{"formula": "BaSrIn6", "sg": "Fm-3m, No. 225", "case": "on the lattice of BaSrPb6", "xc": "DFT-PBE", "remark": "doubtful", "density of electronic states g(E) within roughly 0.2 eV on either side of the Fermi level [states/eV per atom]": 0.652}
{"formula": "HfSiO4", "sg": "Cmmm, No. 65", "case": "on the lattice of TiSiO4", "experimental value": "unstrained HfSiO4 (I41/amd): highest zone-centre phonon = 1022 cm⁻¹ (powder, Raman spectroscopy)", "xc": "DFT-PBEsol", "remark": "without LO-TO splitting", "top zone-centre optical mode [1/cm]": 982}
{"formula": "Si3GeO8", "sg": "Pmmm, No. 47", "xc": "DFT-r2SCAN", "calculated min. direct gap [eV]": 4.871}
{"formula": "TiVSe2Te2", "case": "sheet, -2% biaxial strain in its plane", "xc": "DFT (LDA)", "density of electronic states g(E) within roughly 0.2 eV on either side of the Fermi level [states/eV per atom]": 0.757, "spin polarization near the Fermi level [%]": 21.19, "largest on-site spin moment [Bohr magnetons]": 0.532}
{"formula": "HfZrSn2S8", "sg": "C2/m", "case": "+0.5% uniaxial strain along [010]", "xc": "DFT-PBE", "electron effective mass [mₑ]": 0.19}
{"formula": "Zr2SeTe3", "sg": "P-3m1, No. 164", "case": "P-3m1 order with 5% unlike pairs", "xc": "PBE+D3(BJ)", "crystallographic density D_x [g/cc]": 6.367, "nearest-neighbor distance averaged over all atoms [angstrom]": 2.833, "lattice constant a [angstrom]": 3.818, "c [angstrom]": 26.62}
{"formula": "AuScSe2", "sg": "P3m1", "case": "-1.2% biaxial strain in the (11-20) plane", "xc": "DFT-PBEsol", "volume [A^3/atom]": 24.3}
{"formula": "Rb2AgAsO4", "sg": "P21/m, No. 11", "xc": "RPBE", "calculated min. direct gap [eV]": 1.762}